Simulation summary

compound & space group & system & functional & remark & V/N [Å^3/atom] & experiment \\
\hline
Sn3SiS4Se4 & #10 & - & PET-OMAD-S+D3(BJ) (machine-learned potential) & doubtful: it relaxed to a cell whose proportions differ from the given one's by over 8% & 21.5 & - \\
Mo2IrO6 & #164 & at 7.5 GPa & CHGNet 0.3.0 (machine-learned potential) & not the ground state & 10.2 & - \\
PdTe & P63mc & - & optB88-vdW & - & 28.0 & PdTe (P63/mmc): volume 21.17 Å³/atom (diffraction) \\
Sr2Rh3Pt & R-3m & at 2.5 GPa & r²SCAN & - & 18.8 & - \\
CoCu & #221 & at 10 GPa & r²SCAN & - & 10.6 & - \\
BaLuTe2Br & #123 & - & LDA & - & 34.2 & - \\
BaPtBiO6 & #162 & - & r²SCAN & - & 16.4 & - \\
Sc4PdPt2Ga & #166 & +1.5% uniaxial strain along [0001] & SevenNet-0 (machine-learned potential) & - & 18.5 & - \\
Ti2NbCo4Ge4 & #71 & -0.75% biaxial strain in the (010) plane & PBEsol & - & 13.2 & - \\
WSb2 & #205 & - & LAK & - & 25.9 & - \\
Ba4Hf3TiO11 & #99 & - & MACE-MPA-0 (machine-learned potential) & - & 15.4 & - \\
Pb4HgSe5 & #139 & - & GFN1-xTB (tight binding) & - & 25.5 & - \\
tetragonal Mo2B & I4/mcm & +3% biaxial strain in the (100) plane & PBEsol & - & 12.4 & unstrained Mo2B (I4/mcm): volume 12.15 Å³/atom (diffraction) \\
C5H4Br2OS2 & #15 & at 4 GPa & r²SCAN+D3(BJ) & - & 12.4 & C5H4Br2OS2 (C2/c) at ambient pressure: volume 15.00 Å³/atom (100 K, diffraction) \\
Ag3In2 & #164 & - & r²SCAN & - & 21.1 & - \\
Y3AuZn2Al3 & P-62m & - & r²SCAN & - & 20.3 & - \\